Simulation summary

compound	space group	system	method	remark	result	experiment
SrPt5	P6/mmm	-	PBEsol	-	formation energy -0.51 eV/atom	-
TaCo3	I4/mmm	-	PBEsol	-	density of states within about 0.2 eV of the Fermi level 1.093 states/eV per atom; mean Fermi velocity 2.400 10⁵ m/s; spin polarisation near the Fermi level -31.54 %; largest spin moment on one atom 0.895 μB	-
LuSbO4	C2/m	-	PBEsol	doubtful	hole mass (harmonic mean over directions) 5.066 m_e	-
Ba9TeSe2	C2/m	-	r2SCAN	-	density of states within about 0.4 eV of the Fermi level 1.216 states/eV per atom; shear modulus (Hill average) 4.51 GPa; Young's modulus (Hill average) 12.16 GPa; highest zone-centre vibration of the computed cell 115.5 cm⁻¹; energy of mixing from Ba3Se and Ba3Te in the R-3m structure 3.602 meV/atom; Poisson's ratio (Hill average) 0.348	-
MgAu2Al	P4/mmm	-	BEEF-vdW	-	lowest optical phonon at the zone centre (negative if imaginary) 32.00 cm⁻¹	-
ZrAg5	P-62m	-	PET-OMAD-S (machine-learned potential)	-	shear modulus (Hill average) 42.64 GPa; Young's modulus (Hill average) 114.3 GPa; elastic constant C11 194.2 GPa; elastic constant C12 97.62 GPa; elastic constant C13 73.97 GPa; elastic constant C33 198.2 GPa	-
β′-MoO3	-	sheared by +6.75% between the [010] and [001] axes	PET-MAD-S 1.6 (machine-learned potential)	-	energy relative to the unstrained cell 7.262 meV/atom; shear stress 1.681 GPa	-
ordered Zn2Sn0.5Si0.5O4	F-43m	-	HSE06	doubtful	hole mass (harmonic mean over directions) 2.338 m_e	-
SrHN	Pnma	-	r2SCAN	-	static dielectric constant 33.7	-
V2Fe	P-3m1	-	PBEsol	-	elastic constant C33 347.7 GPa; elastic constant C44 136.7 GPa; Poisson's ratio (Hill average) 0.312; longitudinal speed of sound in a polycrystal 7.154 km/s; transverse speed of sound in a polycrystal 3.739 km/s; elastic Debye temperature 548.5 K	-
D022 TaNi3	I4/mmm	-2.4% biaxial strain in the (001) plane	r²SCAN+SOC	-	volume 11.7 Å³/atom	unstrained TaNi3 (I4/mmm): volume = 12.26 Å³/atom (diffraction)
ordered ZrPTe0.5Se0.5	Imm2	-	PBEsol	-	volume 19.8 Å³/atom	-
Ag2O3	Fdd2	-	HSE06	-	computed band gap 1.95 eV	-
TiPtAuZn	I-4m2	-	PBEsol	-	density of states within about 0.2 eV of the Fermi level 0.712 states/eV per atom; mean Fermi velocity 4.108 10⁵ m/s; shear modulus (Hill average) 23.76 GPa; Young's modulus (Hill average) 68.29 GPa; Drude plasma energy (mean over directions) 4.746 eV; resistivity times mean free path, ρλ (mean over directions) 9.814 10⁻¹⁶ Ω m²	-
Pd7Zn	I4/mmm	-	GFN1-xTB (tight binding)	-	bulk modulus 119 GPa	-
ScTaO4	P21/c	-	HSE06+BSE	-	binding energy of the lowest direct exciton 0.476 eV; refractive index at 589 nm with excitons 2.256	-
Co5Al4Si	P4/mmm	-	PBEsol+SOC	-	magnetic moment 0.11 μB/atom	-
ordered Al1.5Ga0.5SbBi	Fmm2	uniaxially strained by -3% along [010]	r2SCAN	without LO-TO splitting	highest zone-center phonon 327 cm-1	-
HfV3Al2C2	P3m1	-	PBEsol	-	volume 12.8 Å³/atom	-
CaRu2P2	I4/mmm	in the unit cell of YbRu2P2	r²SCAN+rVV10	-	density of states within about 0.2 eV of the Fermi level 0.261 states/eV per atom	-
ordered Mg0.5Hg0.5SnP2	I-4	uniaxially strained by -0.8% along [001]	MACE-MPA-0 (machine-learned potential)	without LO-TO splitting	highest zone-center phonon 346 cm-1	-
C2F6O3	P-1	at p = 4.5 GPa	HSE06+D3(BJ)	-	computed smallest direct gap 7.912 eV	-
CoAl	Pmmn	-	PBEsol+DMFT	-	largest lasting moment of a d shell in the paramagnet 0.274 μB; largest instantaneous moment of a d shell 1.395 μB; mass enhancement of the quasiparticles 1.529	-
Cs2Al2P2S	C2/m	-	SCAN	-	hole mass (harmonic mean over directions) 0.666 m_e	-
zinc blende CdTe	F-43m	at p = 3 GPa	PBEsol	-	computed band gap 0.83 eV	CdTe (cubic, F-43m) at ambient pressure: band gap = 1.45 eV
ZnAl2TiO6	R3	-	DSH	-	computed band gap 6.47 eV	-
Mg3PBr3	Pm	-	vdW-DF2	doubtful	hole mass (harmonic mean over directions) 0.641 m_e	-
ordered HgS0.25Te0.75	R3m	-	Stillinger-Weber (force field)	-	shear modulus (Hill average) 15.88 GPa; Young's modulus (Hill average) 42.87 GPa; elastic constant C11 71.09 GPa; elastic constant C12 37.57 GPa; elastic constant C13 34.11 GPa; elastic constant C33 73.27 GPa	-
Mg6CuAg	I4/mmm	-	BLYP	-	volume 20.5 Å³/atom	-
ordered InP0.2Sb0.8	R3m	-3% equibiaxial strain in (0001)	PBEsol	without LO-TO splitting	highest zone-center phonon 300 cm-1	-
HfTiCu	I4mm	uniaxially strained by -3% along [100]	PET-OMat-S (machine-learned potential)	-	lowest optical phonon at the zone centre (negative if imaginary) 133.9 cm⁻¹	-
ordered SrNiRuSi1.5Ge0.5	C2	+1.5% equibiaxial strain in (001)	LDA	-	computed band gap 0.00 eV	-